Calculated properties

We ran PBEsol on Sc3In3Sb2S4 (P-1) and found that its average DOS within approximately ±0.4 eV of the Fermi level is 0.238 states/eV per atom. When YScSe2O6F2 (No. 6) (+1.6% isotropic strain within the (010) plane) is calculated with r2SCAN, the maximum distance from Y to its first-shell neighbors is 2.376 Å and the ε⊥ (normal to the (010) plane) is -0.487 %. When Pb2Sn2SeS3 (No. 65) is calculated with MACE-MPA-0 (machine-learned potential), the G_Hill is 22.16 GPa, the Hill Young's modulus EH is 58.03 GPa, the νH is 0.309, the polycrystalline longitudinal sound velocity is 3.548 km s⁻¹, the polycrystalline transverse sound velocity is 1.864 km s⁻¹ and the Debye temperature ΘD from the average sound velocity is 207.1 K. We ran HSE06 on RbIrF6 (R-3m) and found that its threshold energy for strong absorption (10 per micrometer) is 4.726 eV, its reflectance (589 nm) is 4.582 %, its real refractive index (589 nm) is 1.520, its k at 589 nm is 0.147, its real refractive index (193 nm) is 1.496 and its k at 193 nm is 0.123. When the Mn-Pt-Ni compound Mn2Pt3Ni3 (No. 8) is calculated with HSE06 (remark: not the ground state), the ΔHf is -0.3 eV atom⁻¹. When Cd5Zn2Se3Te4 (No. 160) is calculated with r2SCAN, the electron effective mass is 0.10 m_e. We ran vdW-DF2 on ruthenium iridium silicide (RuIr4Si5) (No. 65) and found that its average DOS within approximately ±0.2 eV of the Fermi level is 0.332 states/eV per atom. We ran BEEF-vdW on Rb2K2CdP2 (R-3m) and found that its direction-averaged hole mass mh (harmonic mean) is 2.031 m_e, its G_Hill is 7.37 GPa, its Hill Young's modulus EH is 18.91 GPa, its single-crystal elastic constant C11 is 25.71 GPa and its single-crystal elastic constant C12 is 9.87 GPa. We ran PBEsol on lead mercury sulfide (Pb3HgS4) (No. 215) and found that its ΔHf is -0.2 eV atom⁻¹. We ran PBEsol+DMFT on dichromium trisulfide (Cr2S3) (No. 167) and found that its largest screened d-shell local moment in the paramagnetic phase is 2.789 μB and its maximum instantaneous local moment of a d shell is 3.072 μB. We ran r2SCAN on Ge2CdS2Te (No. 164) and found that its ρ is 5.600 g cm⁻³, its average nearest-neighbour interatomic distance is 2.780 Å, its a-axis lattice constant is 3.996 Å, its lattice constant c is 9.638 Å and its mean bond length between the Cd site and its 6 nearest neighbours is 2.764 Å. When SnSeO5 (No. 15) is calculated with PBEsol (remark: doubtful), the direction-averaged hole mass mh (harmonic mean) is 2.800 m_e. We ran HSE06 on SrAl2O4 (P21) (-1.5% biaxial strain in the (100) plane) and found that its computed band gap is 6.0 eV. When unstrained SrAl2O4 (P21) is measured, the band gap is 6.5 eV. When Hf2ReS5Te (Cm) is calculated with r2SCAN+D3(BJ) (remark: doubtful: the average over energy may be far from the value at the Fermi level itself, and can even change the other way), the average DOS within approximately ±0.2 eV of the Fermi level is 0.357 states/eV per atom. When yttrium lutetium aluminum oxide (YLuAl2O6) (No. 164) is calculated with PBEsol, the threshold energy for strong absorption (10 per micrometer) is 5.139 eV, the reflectance (589 nm) is 11.74 %, the real refractive index (589 nm) is 2.042, the k at 589 nm is 0.000, the real refractive index (193 nm) is 2.598 and the k at 193 nm is 0.793. We ran r2SCAN on barium lead titanium oxide (BaPbTi2O6) (No. 38) and found that its computed band gap is 2.7 eV. We ran PET-MAD-S 1.6+D3(BJ) (machine-learned potential) on SbO2IF8 (No. 14) (under 2 GPa) and found that its min. optical phonon freq. at Γ (imag. as negative) is 48.09 cm^-1. We ran r2SCAN on the Ir-In compound Ir7In (No. 225) and found that its bulk modulus K is 327 GPa. When TaPt2S2Se4 (No. 156) is calculated with HSE06+D3(BJ), the computed band gap is 0.0 eV. When CSe (Pnma) is calculated with HSE06+D3, the ρ is 2.296 g cm⁻³, the average nearest-neighbour interatomic distance is 1.659 Å, the a-axis lattice constant is 8.458 Å, the b-axis lattice constant is 7.009 Å, the lattice constant c is 4.440 Å and the mean distance between the Se site and its first-shell neighbors is 1.659 Å. When the Hf-Mn-Au compound HfMnAu6 (No. 12) (+3.6% [010] uniaxial strain) is calculated with optB88-vdW, the average DOS within approximately ±0.2 eV of the Fermi level is 0.442 states/eV per atom, the spin polarization near the Fermi level is -14.52 % and the largest atomic spin magnetic moment is 3.926 μB. When oxammite (C2H10N2O5) (under 4 GPa) is calculated with r2SCAN+D3(BJ) (remark: without LO-TO splitting), the highest Γ-point phonon frequency is 3320 cm^-1. When the Co-Rh compound Co4Rh (No. 87) is calculated with PBEsol, the mean atomic volume is 11 Å^3/atom. When the Nb-Mo compound Nb3Mo13 (No. 38) is calculated with r2SCAN, the a-axis lattice constant is 8.965 Å, the b-axis lattice constant is 6.358 Å, the lattice constant c is 8.997 Å, the ρ is 9.883 g cm⁻³, the average nearest-neighbour interatomic distance is 2.735 Å and the shortest Mo–neighbor distance in the first coordination shell is 2.723 Å. When C4H7I2NS2 (No. 9) (under 5 GPa) is calculated with r2SCAN+D3(BJ), the mean atomic volume is 12 Å^3/atom. In the lab, C4H7I2NS2 (Cc) at ambient pressure shows a volume of 15.58 Å³/atom (293 K, diffraction). We ran TASK on antipolar orthorhombic zirconium oxide (+1.6% isotropic strain within the (001) plane) and found that its computed band gap is 4.8 eV. Measurements on ZrO2 (phase not stated) find a band gap of 5.8 eV (gate oxide). We ran MACE-MPA-0 (machine-learned potential) on SnGe2SSe2 (Imm2) and found that its ΔHf is -0.3 eV atom⁻¹. We ran HSEsol on calcium gallium oxide (Ca2Ga2O5) (No. 46) (+1.2% [010] uniaxial strain) and found that its computed minimum direct energy gap is 3.771 eV and its optical transition energy (median) is 10.72 eV. We ran PET-OMat-S (machine-learned potential) on Ba2Mn3Sb2O2 (No. 139) (remark: doubtful: it relaxed to a cell whose proportions differ from the given one's by over 8%) and found that its bulk modulus K is 50 GPa. When gold(III) iodide (AuI3) (No. 14) is calculated with rev-vdW-DF2, the mean distance between the I site and its first-shell neighbors is 2.681 Å. When Heusler Co2FeSi is calculated with PBEsol, the Debye temperature ΘD from the average sound velocity is 488.0 K. When AlAsSSe3 (P1) (+1.6% uniaxial strain along [010]) is calculated with HISS, the mean atomic volume is 27 Å^3/atom.